DFT results

rock-salt NiO was studied in r2SCAN with the gap of HSE06, with independent particles, where its extinction coefficient κ of the film at a wavelength of 365 nm equals 0.00 and its 365 nm refractive index (RI) of the film equals 2.52.

Ti2Si (I4/mcm) was studied in anisotropic Eliashberg theory in r2SCAN, where its anisotropic Eliashberg Tc with the r2SCAN functional (incl. SOC correction, if any) equals 0.0 K.

Al2Ga2GeO8 (No. 12) was studied in r2SCAN meta-GGA, where its r2SCAN phonon thermal conductivity in the a direction at 300 K from Boltzmann transport theory equals 13.55 W/m·K, its κ_ph(300 K) parallel to b from the Peierls–Boltzmann equation at the r²SCAN level equals 35.21 W/m·K, its lattice thermal conductivity along [001] at 300 K obtained by solving the BTE with r2SCAN force constants equals 17.35 W/m·K, its phonon mean free path at 50% cumulative lattice thermal conductivity at 300 K (BTE, r2SCAN) equals 78.8 nm, its direction-averaged phonon thermal conductivity of the isotopically pure crystal at 300 K from the Boltzmann transport equation with r2SCAN equals 22.77 W/m·K and its four-phonon (4ph) share of scattering among the phonons responsible for heat transport at 300 K from the Peierls–Boltzmann equation in r2SCAN equals 2.8 %.

cubic SnBaO3 was studied in HSE06 hybrid DFT, where its theoretical band gap equals 2.51 eV. Experimentally, it has a band gap of 2.99 eV (cubic perovskite, single crystal, 300 K, optical absorption).

Within rev-vdW-DF2, HfSe2S (No. 2) is found to have a density ρ of 6.90 g cm⁻³ and a decomposition energy (negative if stable) of -10 meV/atom.

Ti6RaO13 (No. 2) was studied in r2SCANh, where its electronic dielectric constant equals 5.25, its frequency of the lowest-lying optic mode at the zone centre equals 68 cm^-1 and its frequency of the highest optical mode at the Γ point (LO–TO splitting included) equals 883 cm^-1.

Within linear response in r2SCAN, RuSmGe (No. 129) is found to have an electron-phonon coupling strength of 0.47.

Within HSE06 hybrid DFT, Ge3As2P (No. 12) is found to have an average volume per atom of 25.3 A^3/atom.

Within r2SCAN meta-GGA, the (101) surface plane of Ni4Ca3Si4 (No. 71) (no spin) is found to have a surface energy σ of 1.20 J m-2.

In3Ag (No. 166) was studied in r2SCAN meta-GGA, where its rms electron velocity at the Fermi level equals 12.33 10⁵ m/s, its plasma energy along the a direction equals 8.58 eV, its plasma frequency along the b axis equals 8.58 eV and its ω_p (E ∥ c) equals 6.13 eV.

BiPbGa (No. 107) was studied in DFT (PBEsol), where its phonon contribution to the resistivity at T = 300 K along the best-conducting axis, including spin-orbit effects equals 42.66 uOhm cm, its ρ_max/ρ_min over crystal directions (SOC included) equals 1.70, its phonon-limited resistivity at 77 K from the Ziman formula, including spin-orbit coupling equals 12.09 uOhm cm, its temperature coefficient of resistivity (TCR) due to electron-phonon scattering at 300 K, including spin-orbit interaction equals 0.336 % per K, its electron transport lifetime τ_tr at 300 K (Drude model, SOC included) equals 1.7 fs and its ħω_p (PBEsol+SOC) equals 7.52 eV.

Na2ZnSiO4 (Pc) was studied in r2SCANh (remark: without LO-TO splitting), where its highest phonon wavenumber at q = 0 (without LO–TO splitting) equals 972 cm^-1.